Simulation summary

According to vdW-DF3-opt2, Sb4Se2S (R-3m, #166) (at 1.5 GPa) has a volume of 26.6 Å³/atom. At the r2SCAN meta-GGA level, Zn4S3Te (R3m) (-4.5% uniaxial strain along [0001]) shows a volume of 21.2 Å³/atom. According to DFT-LDA, InN (F-43m) has a volume of 15.4 Å³/atom. In the lab, InN (P63mc) shows a volume of 15.39 Å³/atom (diffraction). According to WC, LiCaSb (I4/mmm, #139) has a volume of 25.7 Å³/atom. At the r2SCAN meta-GGA level, Al4Re3MnY2C2 (Fmmm, #69) shows a volume of 15.7 Å³/atom. At the SevenNet-l3i5 (machine-learned potential) level, ZnRhCuTa (I-4m2, #119) shows a volume of 14.4 Å³/atom. At the SevenNet-l3i5+D3(BJ) (machine-learned potential) level, BiAgOSe (P4/nmm, #129) (+1.5% biaxial strain in the (110) plane) shows a volume of 19.0 Å³/atom. At the GFN1-xTB (tight binding) level, zinc-blende GaN (F-43m) (+2.25% uniaxial strain along [111]) shows a volume of 13.1 Å³/atom. Measurements on unstrained GaN (P63mc) find a volume of 11.52 Å³/atom (diffraction). At the DFT (PBEsol) level, Fe2Na2OTe2 (I4/mmm, #139) shows a volume of 19.3 Å³/atom. At the optB88-vdW level, TaLuS4 (C2/c, #15) (+0.5% uniaxial strain along [001]) shows a volume of 21.0 Å³/atom. At the r²SCAN-L level, Cu3CoTi4 (P4mm, #99) shows a volume of 14.0 Å³/atom. According to DFT-LDA, O1-nickel dioxide (P-3m1, #164) (remark: doubtful: it relaxed to a cell whose proportions differ from the given one's by over 8%) has a volume of 9.2 Å³/atom. According to r²SCAN+D3(BJ), In2Sr3As4 (C2/m, #12) has a volume of 29.6 Å³/atom. At the DFT (PBEsol) level, RhRbCs2F6 (R-3, #148) shows a volume of 19.4 Å³/atom. At the DFT (PBEsol) level, Cu2Au3V (P4/mmm, #123) (remark: not the ground state; doubtful) shows a volume of 14.4 Å³/atom. At the r²SCAN+D3(BJ)-ATM level, SnZn2Te4 (P-42m, #111) shows a volume of 31.6 Å³/atom. At the rVV10 level, AgAuCl4 (C2/c) (-2% biaxial strain in the (001) plane) shows a volume of 24.1 Å³/atom. In the lab, unstrained AgAuCl4 (C2/c) shows a volume of 24.88 Å³/atom (diffraction). According to DFT-LDA, gurimite (barium orthovanadate) (at 12 GPa) has a volume of 13.5 Å³/atom. When Ba3V2O8 (R-3m) at ambient pressure is measured, the volume is 15.70 Å³/atom (diffraction). At the r2SCAN meta-GGA level, CoNi2Ru (I4/mmm) shows a volume of 11.1 Å³/atom. According to HISS+SOC, Be4Cd2S3Se3 (P3m1, #156) has a volume of 19.0 Å³/atom. At the PBEsol+D3(BJ)+U level, AuCuDy2 (Fm-3m, #225) shows a volume of 20.3 Å³/atom. At the DFT-LDA level, SnPdSc (F-43m, #216) shows a volume of 20.4 Å³/atom. At the r2SCAN meta-GGA level, Bi4AlIn3 (R3m, #160) shows a volume of 36.9 Å³/atom. At the HSE06 hybrid DFT level, InFrTe2 (P6_3/mmc, #194) shows a volume of 38.5 Å³/atom.